Simulation summary

Task: estimate the DFT-PBEsol result for Bi10SrBa in C2/m, no. 12 (remark: without LO-TO splitting).
Answer: maximum zone-center phonon frequency (no LO-TO splitting) 120 cm-1

Q: What does MACE-MPA-0 (machine-learned potential) give for Cu2PtNiSr4P4 in Imm2, no. 44 (+2% biaxial strain parallel to (001), zero out-of-plane strain)?
A: The strain energy Es is 7.929 meV atom⁻¹ and the direction-averaged in-plane stress σip (positive for tension) is 2.875 GPa.

Q: What does rVV10 give for Ge2Te3Se in Cm, no. 8?
A: The atomic volume is 33.0 A^3/atom.

Q: What does PET-OMat-S (machine-learned potential) give for TlAl2Ir3Mn3Ta3 in Imm2, no. 44 ((001) plane strained biaxially by -2.25%)?
A: The lowest Γ-point phonon frequency excluding acoustic modes (imaginary reported as negative) is 98.49 cm-1.

Task: estimate the DFT-PBEsol result for Mn2BaSb2 in I4/mmm, no. 139 (under uniaxial strain of +1% in the [100] direction) (remark: not the ground state).
Answer: DOS near EF (about ±0.2 eV) 0.874 states/eV per atom, spin polarization ratio near the Fermi energy -41.78 %, largest local magnetic moment (spin contribution) 3.463 μB, strain energy Es 0.420 meV atom⁻¹ and σ (uniaxial, tension positive) 0.535 GPa
As measured, unstrained Mn2BaSb2 (tetragonal ThCr2Si2-type, I4/mmm) has an ordered moment of 3.83 μB (single crystal, for Mn, 6 K, single-crystal neutron diffraction).

Task: estimate the r²SCAN+D3(BJ) result for LaHBrI in R3m, no. 160 (at 0.5 GPa).
Answer: lowest Γ-point phonon frequency excluding acoustic modes (imaginary reported as negative) 83.03 cm-1

Q: What does DFT-HSE06 give for ZnMg2O3 in P3m1, no. 156 (at 6 GPa)?
A: The calculated min. direct gap is 3.757 eV.

Q: What does DFT-HSE06 give for AgIn3Au2 in P-4m2, no. 115?
A: The calculated band gap is 0.00 eV.